Calculated properties

With LDA, we obtain for Ag in Fm-3m a volume of 16 Å³/atom. Experiment gives it a volume of 17.05 Å³/atom (293 K, diffraction). Calculations on CO2 in P6422 with GGA-PBEsol yield a volume of 8 Å³/atom. In the lab, CO2 (Pa-3) shows a volume of 14.82 Å³/atom (150 K, diffraction).